First-principles data

When β-Co is calculated with DFT (LDA), the avg. Fermi velocity v_F is 3.516 10⁵ m/s, the shear modulus (VRH average) is 127.3 GPa, the isotropic Young's modulus in the Voigt–Reuss–Hill (VRH) scheme is 330.2 GPa, the elastic stiffness coefficient c11 is 369.1 GPa, the elastic stiffness coefficient c44 is 182.9 GPa and the maximum spin magnetic moment on a single atom is 1.546 Bohr magnetons. Experiment gives it a Young's modulus of 199.7 GPa (β (fcc), 298 K), a C11 of 225 GPa (298 K) and a C44 of 92 GPa (298 K). Experiment gives Co (cubic close-packed (fcc), nanocrystalline, Fm-3m) an ordered moment of 1.8 μB (film, 21.6 nm, for Co, 300 K, SQUID magnetometry). Experiment gives Co (ε, hexagonal, P63/mmc) a shear modulus of 76 GPa. We ran DFT-PBE on L12 Ni3Si (+3.6% biaxial strain in (111), no Poisson relaxation) and found that its avg. Fermi velocity v_F is 1.611 10⁵ m/s, its strain energy E_s is 44.84 meV/atom and its average in-plane normal stress (+ tensile, − compressive) is 16.54 GPa. We ran DFT-r2SCAN on cubic Ag in Fm-3m, #225 and found that its avg. Fermi velocity v_F is 14.68 10⁵ m/s, its shear modulus (VRH average) is 30.04 GPa, its isotropic Young's modulus in the Voigt–Reuss–Hill (VRH) scheme is 82.19 GPa, its elastic stiffness coefficient c11 is 125.0 GPa, its elastic stiffness coefficient c12 is 93.19 GPa and its elastic stiffness coefficient c44 is 45.89 GPa. When Ag (Fm-3m) is measured, the shear modulus is 30.3 GPa (fcc), the Young's modulus is 83 GPa (polycrystal, annealed, commercial purity), the C11 is 124 GPa (fcc, 298 K), the C12 is 93.4 GPa (fcc, 298 K) and the C44 is 43.7 GPa (single crystal). We ran DFT-r2SCAN on AuCu3-type ScIn3 in Pm-3m, #221 (biaxial ε_∥ = -1.5%, (111) plane) (remark: doubtful) and found that its avg. Fermi velocity v_F is 6.021 10⁵ m/s.